Simulation summary

formula	symmetry	case	method	result	measured
orthorhombic Y$_{4}$AsBiSb$_{2}$	No. 65	-3.6% biaxial strain in the (001) plane	optB88-vdW	volume per atom 27.8 Å3/atom	-
orthorhombic Rb$_{2}$MgI$_{3}$Cl	No. 71	-	LDA	enthalpy of formation -1.75 eV per atom	-
tetragonal Fe$_{2}$Pd$_{5}$Pt	No. 139	-	PBEsol+DMFT	largest screened d-shell local moment in the paramagnetic phase 2.982 μ_B; largest equal-time local magnetic moment of any d shell 3.095 μ_B	-
TaNbN2	Pmc21	-	PBEsol+DMFT	largest screened d-shell local moment in the paramagnetic phase 0.033 μ_B; largest equal-time local magnetic moment of any d shell 1.584 μ_B; quasiparticle mass enhancement factor m*/m$_{b}$ 1.049	-
rhombohedral CdZn$_{6}$S$_{7}$	No. 160	-	DD-RSH-CAM	theoretical direct gap E$_{g}$,dir 3.322 eV	-
Mg2CdZn2S5	I-4m2	-	LDA	volume per atom 21.3 Å3/atom	-
monoclinic MgY$_{2}$F$_{8}$	No. 12	-1.5% uniaxial strain along [010]	r2SCAN+D3(BJ)-ATM	volume per atom 12.7 Å3/atom	-
Pt2CuAg5	I4/mmm	-	PET-OMAD-S (machine-learned potential)	Hill shear modulus 45.39 GPa; Hill-averaged Young's modulus 123.8 GPa; highest Gamma-point phonon wavenumber of the calculated cell 210.1 cm^-1; alloy formation enthalpy from the Pm$\bar{3}$m parent compounds PtCu$_{3}$ and PtAg$_{3}$ 39.15 meV/atom; Poisson's ratio (Voigt–Reuss–Hill average) 0.364; polycrystalline longitudinal sound velocity 4.002 km s⁻¹	-
monoclinic Pb$_{2}$O$_{3}$	No. 14	+2% uniaxial strain along [100]	r2SCAN+rVV10	volume per atom 15.5 Å3/atom	unstrained Pb2O3 (P21/c): volume 15.28 Å³/atom (diffraction)
cubic Cs$_{2}$LiYI$_{6}$	No. 225	-	DSH	theoretical VBM–CBM gap 5.32 eV	-
MoNiCuAl	F-43m	on the lattice of TiNiCuAl	r2SCAN	theoretical VBM–CBM gap 0.00 eV	-
orthorhombic CaCuAg	No. 74	-	rev-vdW-DF2	theoretical VBM–CBM gap 0.00 eV	-